{"formula": "marcasite-type OsP2", "xc": "GW (G₀W₀@r2SCAN)", "calculated band gap [eV]": 1.2, "measured": "band gap 1.2 eV (powder, 300 K, optical reflectance)"}
{"formula": "In2Ga4O9", "sg": "P-3c1, No. 165", "xc": "G0W0 with spin-orbit coupling", "calculated band gap [eV]": 4.2}
{"formula": "Ta2Co", "sg": "I4/mcm", "xc": "r²SCAN", "calculated band gap [eV]": 0.0, "measured": "band gap 0 eV (C16, a metal, no gap)"}
{"formula": "LaAsTe3", "sg": "Pna2_1, No. 33", "xc": "r²SCAN", "calculated band gap [eV]": 0.9}
{"formula": "KAgF4", "sg": "I4/mcm", "xc": "HSE", "calculated band gap [eV]": 3.9}
{"formula": "wurtzite-derived Mg2SbN3", "sg": "Cmc2_1, No. 36", "case": "start: r²SCAN", "xc": "GW (G₀W₀@r2SCAN)", "calculated band gap [eV]": 3.1}
{"formula": "Ti2Ni2Be15", "sg": "R-3m, No. 166", "xc": "r²SCAN", "calculated band gap [eV]": 0.0}
{"formula": "SrTiN2", "sg": "P4/nmm", "xc": "HSE", "calculated band gap [eV]": 2.0, "measured": "band gap 1.63 eV (polycrystal, optical absorption edge)"}
{"formula": "SrGa4Se7", "sg": "Pmn2_1, No. 31", "xc": "HSE", "calculated band gap [eV]": 2.8}
{"formula": "LiUO3", "sg": "R3c", "xc": "r²SCAN", "calculated band gap [eV]": 1.6}
{"formula": "chalcopyrite CuInS2", "xc": "HSE", "calculated band gap [eV]": 1.2, "measured": "band gap 1.5 eV (chalcopyrite, 298 K)"}
{"formula": "c-BAs", "xc": "HSEsol", "calculated band gap [eV]": 1.8, "measured": "band gap 1.83 eV (zincblende, single crystal, UV-Vis transmission)"}
{"formula": "Cd5TeS4", "sg": "I-4", "xc": "GW (G₀W₀@HSE06)", "calculated band gap [eV]": 2.3, "measured": "CdS0.8Te0.2 (alloy, wurtzite, P63mc): optical gap 2.0 eV (film, direct allowed transition, optical transmission)"}
{"formula": "antiperovskite Sr3PN", "sg": "Pm-3m, No. 221", "xc": "r²SCAN", "calculated band gap [eV]": 0.8}
{"formula": "perovskite DyGaO3", "xc": "GW (G₀W₀@r2SCAN)", "remark": "4f levels left out", "calculated band gap [eV]": 6.4}
{"formula": "KAg2Cl3", "sg": "Immm, No. 71", "xc": "HSE", "calculated band gap [eV]": 2.7}
{"formula": "laitakarite (Bi4Se3)", "xc": "HSE06 with spin-orbit coupling", "calculated band gap [eV]": 0.0}
{"formula": "CrRu", "sg": "P6_3/mmc, No. 194", "xc": "r²SCAN", "calculated band gap [eV]": 0.0}
{"formula": "SrMgO2", "sg": "Pnma, No. 62", "xc": "HSE", "calculated band gap [eV]": 5.2}
{"formula": "8H-SiC", "xc": "GW (G₀W₀@HSE06)", "calculated band gap [eV]": 3.2, "measured": "band gap 2.8 eV (8-layer polytype, optical)"}
{"formula": "Pb3O4", "sg": "Pbam, No. 55", "xc": "G0W0 with spin-orbit coupling", "calculated band gap [eV]": 2.1, "measured": "Pb3O4 (red lead, P42/mbc): band gap 2.14 eV"}
{"formula": "Ca3P4", "sg": "Fdd2, No. 43", "xc": "HSE", "calculated band gap [eV]": 1.4}
{"formula": "MnCoB", "sg": "Fmmm, No. 69", "xc": "r²SCAN", "calculated band gap [eV]": 0.0}
{"formula": "PbY2O2", "sg": "I4/mmm", "xc": "HSE", "calculated band gap [eV]": 0.0}
{"formula": "Na2LiP3O9·4H2O", "sg": "P-1, No. 2", "xc": "HSE", "calculated band gap [eV]": 7.2}
{"formula": "CaLaO2(O2)", "sg": "Cm, No. 8", "xc": "HSE", "calculated band gap [eV]": 1.6}
{"formula": "Na2Ti2O5", "sg": "C2/m, No. 12", "xc": "HSE", "calculated band gap [eV]": 4.9}
{"formula": "BaTiOF4", "sg": "Pbcm, No. 57", "xc": "HSE", "calculated band gap [eV]": 5.2}
{"formula": "In3GaSb4", "sg": "I-42m", "xc": "r2SCAN+rVV10", "calculated band gap [eV]": 0.2}
{"formula": "In4Sb3P", "sg": "P-43m, No. 215", "xc": "HSE", "calculated band gap [eV]": 0.3}
{"formula": "orthorhombic CaVO3", "sg": "Pnma", "xc": "r²SCAN", "calculated band gap [eV]": 0.0}
{"formula": "NaFe6Ge6", "sg": "Immm, No. 71", "xc": "r²SCAN", "calculated band gap [eV]": 0.0}